Simulation summary

YSc₄Pt₅ [P4/mmm] by HSE06 => theoretical Eg 0.0 eV
RbSmO₂ [R3̄m], +1.5% uniaxial strain along [0001] by PBEsol => magnetic moment 1.2 μB/atom
TaNb₁₁ [Immm], -0.5% biaxial strain in the (010) plane by PBEsol => DOS within ~0.4 eV of EF 1.402 states/eV per atom, ΔE vs. the undeformed cell 0.558 meV atom⁻¹, direction-averaged in-plane stress σip (positive for tension) -0.734 GPa
IrZn₂Cu₄ [R3m] by PET-OMat-S (machine-learned potential) => VRH shear modulus G 42.40 GPa, Hill-averaged Young's modulus 115.3 GPa, C11 216.8 GPa, C12 114.1 GPa, C13 90.60 GPa, C33 209.8 GPa
LiGaS2 [Amm2] by r²SCAN => formation enthalpy -1.1 eV/atom
C₈H₇SbO₂ [P2₁] by LDA (remark: doubtful) => direction-averaged hole mass mh (harmonic mean) 3.842 m₀
SbSe2 [C2/m], on the lattice of AsSe2 by r²SCAN+D3(BJ) (remark: doubtful: the cell's symmetry or starting geometry may have kept it from a lower structure) => electron band mass 0.25 m₀
cubic cesium lead tribromide by r²SCAN-L => atomic volume 42 Å³ per atom [expt.: volume = 40.45 Å³/atom (diffraction)]
InBAs₂ [Cm] by LDA => DOS within ~0.4 eV of EF 0.119 states/eV per atom
alpha-krypton difluoride by r²SCAN (remark: doubtful: it includes the strain energy of another functional's geometry) => formation enthalpy -0.1 eV/atom [expt.: KrF2 (solid): formation enthalpy = 20 kJ/mol (298 K)]
InSeF [C2/m] by SevenNet-0+D3(BJ) (machine-learned potential) => softest optical mode frequency at q = 0 (negative if unstable) 58.99 1/cm
Ni₅LiP [P4/mmm] by HSE06 (remark: doubtful: the cells may be in different spin or electronic states, so their differences needn't come from the stated change) => DOS within ~0.2 eV of EF 0.301 states/eV per atom, spin polarisation in the vicinity of the Fermi level -20.17 %, maximum spin magnetic moment on a single atom 0.934 Bohr magnetons